DFT results

Crystal; Symmetry; Case; measured; Theory; Remark; Result
tetragonal MgCu2I4; I-42m, No. 121; -; -; MACE-MPA-0 (machine-learned potential); -; "elastic constant C44 9.90 GPa; highest zone-centre vibration of the computed cell 229.3 cm⁻¹; Poisson's ratio (Hill average) 0.285; longitudinal speed of sound in a polycrystal 2.403 km/s; transverse speed of sound in a polycrystal 1.317 km/s; elastic Debye temperature 134.7 K"
tetragonal CdMg4S5; I-4m2, No. 119; -; -; HSE06; doubtful: it includes the strain energy of another functional's geometry; energy of formation -1.38 eV/atom
monoclinic Cd2Mg3O5; C2/m, No. 12; -; -; DD-r2SCANH; -; theoretical band gap 4.14 eV
monoclinic AlGaB2P4; Cm, No. 8; -; -; SCAN; doubtful: it includes the strain energy of another functional's geometry; energy of formation -0.36 eV/atom
rhombohedral CuInAu2Sb2; R3m, No. 160; -; -; rev-vdW-DF2; doubtful: it includes the strain energy of another functional's geometry; energy of formation 0.08 eV/atom
tetragonal Co3Ge; I4/mmm, No. 139; -; -; r2SCAN+rVV10; -; net moment 0.94 μB/atom
A15 IrCr3; -; -; -; HSE06; without LO-TO splitting; top optical phonon 272 cm-1
tetragonal Al4Co6NbTa; I4/mmm, No. 139; -2.25% biaxial strain in the (001) plane; -; PBEsol; -; "density of states within about 0.4 eV of the Fermi level 0.540 states/eV per atom; energy relative to the unstrained cell 14.45 meV/atom; mean in-plane stress, positive in tension -8.736 GPa"
tetragonal hafnium silicate; I4_1/amd, No. 141; at 5 GPa; HfSiO4 (I41/amd) at ambient pressure: thermal conductivity 13.3 W/(m K) (polycrystal, 97.6% dense, 303 K, laser flash and hot disk), thermal conductivity 11 W/(m K) (polycrystal, 295 K); PET-OMAD-S (machine-learned potential); -; "mean lattice thermal conductivity at 300 K 21.70 W/(m K); lattice thermal conductivity across the c axis at 300 K 20.63 W/(m K); lattice thermal conductivity along the c axis at 300 K 23.83 W/(m K); mean lattice thermal conductivity at 300 K with a single isotope of each element 21.86 W/(m K)"
orthorhombic CuHf; Pmma, No. 51; on the lattice of HfPd; -; HSE03+SOC; -; theoretical band gap 0.00 eV
MoVC; I-42d; on the lattice of TiVC; unstrained MoVC (hexagonal): band gap 0 eV (a metal, no gap); r2SCAN+SOC; -; theoretical band gap 0.00 eV
ZrTaB4; Immm; -; -; r2SCAN; -; "electron-phonon coupling constant λ 0.407; electrons' mean free path at 300 K 13.45 nm"
orthorhombic TiW2HfO8; Imm2, No. 44; on the lattice of HfZr2TiO8; -; LAK; -; net moment 0.09 μB/atom
NiAs-type CuSn; -; -; volume 19.33 Å³/atom (diffraction); GAM; -; volume 20.3 Å³/atom
MgCuP; F-43m; -; -; RPA@r2SCAN; -; energy of formation -0.48 eV/atom
ZrRu2Sn; Fm-3m; -; -; r2SCAN; -; bulk modulus 209 GPa
1T-vanadium disulfide; -; +1.12% shear strain between [11-20] and [0001]; -; LDA (VWN); -; theoretical band gap 0.00 eV
cubic platinum monogermanide; P2_13, No. 198; -; PtGe (Pnma): volume 16.08 Å³/atom (diffraction); HSE06; -; volume 16.2 Å³/atom
rhombohedral cesium hexabromotungstate(V); R-3m, No. 166; +1.5% biaxial strain in the (0001) plane; -; SevenNet-l3i5 (machine-learned potential); -; lowest optical phonon at the zone centre (negative if imaginary) 17.41 cm⁻¹
orthorhombic Al3Mo3Nb2TaTi3; Cmm2, No. 35; -; -; PBEsol; -; volume 16.0 Å³/atom
monoclinic VTiGeSi3; C2, No. 5; -; -; MS2; -; density of states within about 0.2 eV of the Fermi level 0.319 states/eV per atom
cubic MgCa3N; Pm-3m, No. 221; -; -; r2SCAN+D3(BJ); -; energy of formation -0.54 eV/atom
orthorhombic calcium stannate; Cmcm, No. 63; -; CaSnO3 (Pm-3m): volume 10.97 Å³/atom (diffraction); r2SCAN; -; volume 12.2 Å³/atom
orthorhombic FeWV4; Cmmm, No. 65; -; -; PBEsol; -; elastic Debye temperature 476.6 K